Calculated properties

r2SCAN0 run on ScAlB₂N₄ (space group Pm, no. 6) finished: calculated smallest direct gap = 4.708 eV
HSE06@PBE run on CdZnF₄, 2D sheet, uniaxial strain ε_xx = +3.6%, x ∥ shortest lattice vector finished: calculated smallest direct gap = 6.324 eV
GW (G₀W₀@PBE) run on magnesium monoxide finished: calculated smallest direct gap = 7.178 eV; vs measured: band gap 7.8 eV (direct)
HSE06@PBE run on AlBN₂ (space group P3m1, no. 156), (0001)-plane biaxial strain: -2.4%, cell clamped out of plane finished: calculated smallest direct gap = 6.740 eV
GW (G₀W₀@PBE) run on LaYAl2O6 (space group I-42m) finished: calculated smallest direct gap = 5.268 eV
B3LYP run on cubic barium metatitanate, (001) biaxial strain, ε = -2% finished: calculated smallest direct gap = 3.452 eV; vs measured: unstrained BaTiO3 (Pm-3m): band gap 3.41 eV (thermal gap from high-temperature equilibrium conductivity (above 600 C), conductivity minimum vs PO2)
PBEsol+D3(BJ)+U run on NaZnHI₂ (space group Pmmm, no. 47) finished: calculated smallest direct gap = 1.304 eV
HSE run on 2H-tungsten(IV) selenide finished: calculated smallest direct gap = 1.935 eV; vs measured: smallest direct gap 1.62 eV (spectroscopic ellipsometry)
PBE+D3 run on Cd₅PbS₆ (space group Cm, no. 8) finished: calculated smallest direct gap = 1.676 eV
r²SCAN run on α-cristobalite-like carbon dioxide, (001) biaxial strain, ε = -1.2% finished: calculated smallest direct gap = 7.554 eV
HSE06@PBE run on MgZnTe₂ (space group R3m, no. 160) finished: calculated smallest direct gap = 2.195 eV
B3LYP run on CdHgBr₂I₂ (space group P4̄m2, no. 115), uniaxially strained by +1% along [110] finished: calculated smallest direct gap = 2.450 eV
PBE0 run on Hg₃SSeTe (space group P3m1, no. 156), (0001)-plane biaxial strain: +1.6%, cell clamped out of plane (remark: doubtful: the k-mesh, or the interpolation on it, may be too coarse) finished: calculated smallest direct gap = 0.657 eV
TPSS run on CsPbClBr₂ (space group P4/mmm, no. 123), 1 GPa finished: calculated smallest direct gap = 1.768 eV; vs measured: CsPbClBr2 (alloy, Pnma) at ambient pressure: band gap 2.59 eV
PBE+D3(BJ) run on carborundum (space group P3m1, no. 156), (0001) biaxial strain, ε = -1.5% finished: calculated smallest direct gap = 2.906 eV; vs measured: unstrained SiC (3C, F-43m): smallest direct gap 6.0 eV (298 K)
HSE06@PBE run on Cd₄HgS₂Te₃ (space group Cm, no. 8), (100) biaxial strain, ε = -1% finished: calculated smallest direct gap = 0.751 eV